Calculated properties

crystal, symmetry, system, theory, remark, result, experiment
CaPbGa2O5, #8, -, r2SCAN meta-GGA, -, transverse speed of sound in a polycrystal 2.788 km/s; elastic Debye temperature 396.9 K, -
Ga2AlP3, #156, -, LDA (VWN), -, computed band gap 1.45 eV, -
Nb3Al5As, C2, -, PET-OMat-S (machine-learned potential), without LO-TO splitting, top optical phonon 343 cm⁻¹, -
Hg2Mg2S3Se, Pmm2, on the lattice of Cd2Mg2S3Se, DFT (PBEsol), without LO-TO splitting, top optical phonon 359 cm⁻¹, -
SrCa2NSb, #123, -, r2SCAN meta-GGA, -, hole mass (harmonic mean over directions) 0.220 m_e, -
CoNi3Ag2, #10, lattice parameters set to CoNi3Cu2 values, r2SCAN meta-GGA, -, lowest optical phonon at the zone centre (negative if imaginary) 92.42 cm⁻¹, -
CdBe7S5Se3, #156, (0001) plane strained biaxially by +0.5%, DFT (PBEsol), without LO-TO splitting, top optical phonon 633 cm⁻¹, -
Si3GeSn2, #156, -, PET-OMat-S (machine-learned potential), -, volume 25.9 Å³ per atom, -
BaSnWO6, #149, -, DFT (PBEsol), -, volume 15.6 Å³ per atom, -
HfFe4Pd, #216, +4.5% [110]/[001] shear strain, PBEsol+DMFT, -, largest lasting moment of a d shell in the paramagnet 1.598 μB; largest instantaneous moment of a d shell 2.277 μB; mass enhancement of the quasiparticles 3.537, -
In2Ga2PSb3, #160, -, DFT (PBEsol), without LO-TO splitting, top optical phonon 328 cm⁻¹, -
LiLa2CuO2S2, #115, (100) plane strained biaxially by +0.8%, DFT (PBEsol), -, volume 16.7 Å³ per atom, -
YOBr, #129, -, HSE06 hybrid DFT, doubtful: it relaxed to a cell whose proportions differ from the given one's by over 8%, computed band gap 5.96 eV, -
hexagonal VB2, -, +3% [0001]/[1-100] shear strain, TPSS, -, density of states within about 0.2 eV of the Fermi level 0.404 states/eV per atom; mean Fermi velocity 4.960 10⁵ m/s, -
SrCa2LaNi, #123, -, HSE06 hybrid DFT, -, density of states within about 0.2 eV of the Fermi level 0.537 states/eV per atom, -
RbCsS, F-43m, -, DFT (PBEsol), -, mean electron mass 0.34 electron masses, -
Mg2ZnN2, #12, -, DFT (PBEsol), -, bulk modulus 93 GPa, -
Sc2ZrN2, R-3m, -, DFT-LDA, -, computed band gap 0.00 eV, -
Al3As2Sb, #44, -, MACE-MPA-0+D3(BJ) (machine-learned potential), without LO-TO splitting, top optical phonon 343 cm⁻¹, -
WV2N, #12, -, DFT (PBEsol), -, resistivity at 300 K 25.3 μΩ cm, -
ZrIrNiSi2, #119, -, MS-PBEl, -, volume 14.5 Å³ per atom, -
SnGe7C4, #156, -, PET-MAD-S 1.6 (machine-learned potential), without LO-TO splitting, top optical phonon 706 cm⁻¹, -
Bi2AsN, #123, -, HSE06 hybrid DFT, -, lowest optical phonon at the zone centre (negative if imaginary) -288.4 cm⁻¹, -
V3Zn6Al2Ga, #12, external pressure of 4 GPa, PET-OMAD-S (machine-learned potential), -, lowest optical phonon at the zone centre (negative if imaginary) 120.1 cm⁻¹, -
NiAs-type NbS, -, -2% axial strain in the [1-100] direction, r2SCAN meta-GGA, -, "density of states within about 0.2 eV of the Fermi level 0.636 states/eV per atom; mean Fermi velocity 5.447 10⁵ m/s; energy relative to the unstrained cell 3.132 meV/atom; uniaxial stress, positive in tension -3.450 GPa", -
MgBiO3, #148, (10-10) plane strained biaxially by -2%, DFT (PBEsol), -, "energy relative to the unstrained cell 7.777 meV/atom; mean in-plane stress, positive in tension -4.647 GPa", -
AlBNP, #156, external pressure of 15 GPa, DFT (PBEsol), -, volume 10.6 Å³ per atom, -
Ru4Al3Si, #47, -, PET-OMat-S (machine-learned potential), -, lowest optical phonon at the zone centre (negative if imaginary) 110.4 cm⁻¹, -
rhombohedral BiFeO3, #161, (0001) plane strained biaxially by -3%, SCAN+rVV10, -, volume 11.8 Å³ per atom, unstrained BiFeO3 (R3c): volume 12.48 Å³/atom (diffraction)
TiVCo2P2, P-4m2, -, PET-OMat-S (machine-learned potential), -, elastic constant C44 104.7 GPa; Poisson's ratio (Hill average) 0.263; longitudinal speed of sound in a polycrystal 7.078 km/s; transverse speed of sound in a polycrystal 4.014 km/s; elastic Debye temperature 563.1 K, -
Mg2Cd2Zn2Se3S3, #1, -, HISS, -, hole mass (harmonic mean over directions) 0.440 m_e; energy of mixing from MgCdZnSe3 and MgCdZnS3 in the Cm structure 2.029 meV/atom, -
KZn2AlS4, #121, -, TM, doubtful, hole mass (harmonic mean over directions) 1.733 m_e, -